First-principles data

With r²SCAN, we obtain for Hf2N2S (P-3m1, No. 164) (ε_[0001] = +2.25%, uniaxial) a theoretical bandgap of 1.19 eV.

Calculations on ScAgS2 (P-421m, No. 113) with RS-DDH yield a theoretical bandgap of 1.51 eV.

With DD-r2SCANH, we obtain for Cu2ZnSiS2Te2 (C2, No. 5) ((001) in-plane biaxial strain of +1.5%, no out-of-plane cell relaxation) a theoretical bandgap of 1.73 eV.

Experiment gives unstrained Bi2O3 (P21/c) a band gap of 2.9 eV. With DD-r2SCANH, we obtain for epsilon-bismuth sesquioxide (Pccn, No. 56) (-3% (100) biaxial strain) a theoretical bandgap of 3.65 eV.

In the lab, unstrained GaTe (monoclinic layered, C2/m) shows a band gap of 1.66 eV (photoluminescence). With r2SCAN+D3(BJ), we obtain for monoclinic gallium monotelluride (C2/m, No. 12) (ε_[010] = +4.5%, uniaxial) a theoretical bandgap of 0.90 eV.

Calculations on Ag2PbCdCl6 (R3, No. 146) with SCAN yield a theoretical bandgap of 3.08 eV.

Calculations on In2Al2PAs3 (P3m1, No. 156) with HSE12+SOC yield a theoretical bandgap of 1.38 eV.

With r²SCAN, we obtain for HgTl (Pm-3m, No. 221) a theoretical bandgap of 0.00 eV.